First-principles data

crystal; space group; case; expt.; functional; remark; net moment [μB per atom]
V2InNaO6; No. 15; -; -; PBE+U; -; 0.00
CuPdCoFe; No. 47; +1.5% biaxial strain in the (001) plane; -; PBE; -; 1.24
ZnCoO2; No. 156; -3% biaxial strain in the (0001) plane; -; LDA; not the ground state; 0.66
Cs2CaV4O12; P4/mmm; -; -; PBE+U; -; 0.00
Ni; Fm-3m; -; saturation moment per atom 0.6 μB (fcc); WC; -; 0.66
HoBi; Fm-3m; +4.5% shear strain between [110] and [001]; -; PBEsol; -; 1.84
Rb2KVF6; Fm-3m; -; -; LDA; -; 0.20
NiCoHf2Si2; No. 160; -0.5% uniaxial strain along [0001]; -; LDA; -; 0.00
calcite-type iron(III) borate; No. 167; -; -; PBEsol; -; 0.00
In2CuCo; No. 187; at 9 GPa; -; revPBE; -; 0.18
Pd3PtNi8; C2/m; -; -; WC; -; 0.55
CdCl2-type cobaltous chloride; -; -; -; mBJ; -; 1.00
CoRh; No. 164; -0.5% uniaxial strain along [11-20]; -; PBE; -; 0.00
PdCoFe2; No. 63; -; -; LDA; -; 1.82
Fe3Si (triiron silicide); No. 223; -; Fe3Si (DO3, Fm-3m): saturation moment per atom 1.2 μB (extrapolated to 0 K); LDA; -; 1.48
Pt3V; No. 221; on the lattice of FePt3; unstrained Pt3V (Pm-3m): saturation moment per atom 0.025 μB (4.2 K, high-field magnetization to 150 kOe); r2SCAN; -; 0.35